Calculated properties

Within r2SCAN, UO3 (I41/amd) is found to have an average volume per atom of 15.0 Å^3/atom. As measured, UO3 (Pm-3m) has a volume of 18.06 Å³/atom (diffraction).
LaIrCuZn (R3m) was studied in r2SCAN, where its 3d orbital population per Cu atom (occupied states) equals 9.7, its occupied Cu 3d band center relative to the Fermi level equals -3.18 eV, its 3d orbital population per Zn atom (occupied states) equals 9.9 and its occupied Zn 3d band center relative to the Fermi level equals -7.30 eV.
Within r2SCAN, MgRh2Ge (P4/mmm) is found to have an ε″ (interband, 3 eV) of 15 and an ε″ (interband, 5 eV) of 7.0.
PmPo (Fm-3m) was studied in r2SCAN+rVV10, where its modulus of rigidity (G) equals 18.0 GPa, its E-modulus equals 49.0 GPa, its Poisson coefficient equals 0.36, its volumetric mass density equals 8.82 g cm⁻³, its bulk modulus equals 58.9 GPa and its universal anisotropy index A^U equals 22.
Mg4AgAu15 (P4/mmm) was studied in r2SCAN, where its average Bader volume of Mg equals 5.6 Å3, its average Bader volume of Ag equals 15.3 Å3 and its average Bader volume of Au equals 20.6 Å3.
Within r2SCAN, recoil-free γ-ray resonance absorption by tin-119 in SrIrSn5 (P4/mmm) is found to have a site-averaged isomer shift δIS (CaSnO3 or SnO2 reference) of 2.35 mm/s.
B2 YIr (Pm-3m) was studied in r2SCAN, where its average volume per atom equals 19.9 Å^3/atom. Experimentally, it has a volume of 19.65 Å³/atom (diffraction).
Within r2SCAN, HoIrIn (P-62m) is found to have an average net Bader charge per Ho atom of 1.61 e, an average net Bader charge per Ir atom of -1.81 e and an average net Bader charge per In atom of 0.20 e.
La2Cu4AlSi3 (P-4m2) was studied in r2SCAN, where its La 5d partial density of states at the Fermi level per eV per La atom equals 0.54, its La 4f partial density of states at the Fermi level per eV per La atom equals 0.075, its Cu 3d partial density of states at the Fermi level per eV per Cu atom equals 0.12, its Al 3p partial density of states at the Fermi level per eV per Al atom equals 0.30 and its Si 3p partial density of states at the Fermi level per eV per Si atom equals 0.35.
The 119Sn Mössbauer spectrum of Cu2ZnSnTe2Se2 (C2) was studied in r2SCAN+rVV10, where its isomeric shift of Sn referred to CaSnO3 or SnO2 equals 2.01 mm/s, its quadrupole splitting ΔEQ of Sn equals -0.22 mm/s, its electric field gradient (EFG) Vzz at tin nuclei equals 2.31 ×10²¹ V/m² and its quadrupole asymmetry parameter for tin equals 0.96.
Within r2SCAN+rVV10 shifted to the HSE06 gap, C20H16N4O16Pr2 (P-1) (remark: 4f levels left out) is found to have an E_onset (direct absorption, α = 1/μm) of 4.40 eV, a calculated absorption edge offset above Eg of 0.02 eV, an E_onset (direct absorption, α = 10/μm) of 4.47 eV, an α_direct at λ = 589 nm of 0.00 per μm and a maximum theoretical PV efficiency for a 0.5-micrometer-thick absorber (direct absorption only) of 0.0 %.
Within r2SCAN+rVV10, RbAsCl6 (F-43m) is found to have an electron effective mass of 0.53 m₀.
Within r2SCAN, Zr6Zn23As (Fm-3m) is found to have a L* of 77, an a* of 0.00, a CIELAB b* of 1 and a C* (CIELAB color) of 1.
Within r2SCAN, ZrNiPb half-Heusler is found to have a calculated VBM–CBM gap of 0.46 eV.
NaLiMnO3 (C2/m) was studied in r2SCAN+U, where its effective density of states for holes at T = 300 K equals 3.4e+20 cm⁻³, its energy separation to the next valence band of the same spin equals 0.13 eV and its energy distance to the opposite-spin VBM equals 0.36 eV.
La5As2O10Cl (C2/m) was studied in r2SCAN, where its nearest-neighbour bond length d(As–O) equals 1.76 Å, its nearest-neighbour bond length d(La–O) equals 2.33 Å and its nearest-neighbour bond length d(O–Cl) equals 3.33 Å.